DFT results

Nb3TaC4 in P-6m2
functional: LDA
volume: 12.8 Å³ per atom

L12 PtNi3 in Pm-3m
functional: vdW-DF2
volume: 13.3 Å³ per atom

ZrHfSe4 in Pc
functional: GGA-PBEsol
volume: 22.5 Å³ per atom

Mg4SeTe3 in P-4m2
functional: MACE-MPA-0 (machine-learned potential)
volume: 32.3 Å³ per atom

ceria (CeO2) in Fm-3m, +1% biaxial strain in the (111) plane
functional: LAK
volume: 13.9 Å³ per atom
observed: unstrained CeO2 (Fm-3m): volume = 13.20 Å³/atom (diffraction)

defect chalcopyrite cadmium gallium telluride
functional: PET-OMAD-S (machine-learned potential)
volume: 31.3 Å³ per atom
observed: volume = 31.32 Å³/atom (diffraction)

InGa3Sb4 in R3m
functional: MACE-MPA-0 (machine-learned potential)
volume: 31.4 Å³ per atom

Nb2CN in P4/nmm, [001] axis strained uniaxially by +4.5%
functional: GGA-PBE
volume: 11.4 Å³ per atom

cubic strontium titanium oxide in Pm-3m, [001] axis strained uniaxially by +3%
functional: GGA-PBEsol
volume: 11.9 Å³ per atom
observed: unstrained SrTiO3 (Pm-3m): volume = 11.85 Å³/atom (diffraction)

CaBaF4 in R-3m, -1% (0001) biaxial strain
functional: PET-MAD-S 1.6 (machine-learned potential)
volume: 16.4 Å³ per atom

ZnCdS2 in P3m1, [0001] axis strained uniaxially by -3.6%
functional: Stillinger-Weber (force field)
volume: 21.8 Å³ per atom

Os2TiHfAs2 in Amm2, +0.5% (100) biaxial strain
functional: PET-OMat-S (machine-learned potential)
volume: 16.0 Å³ per atom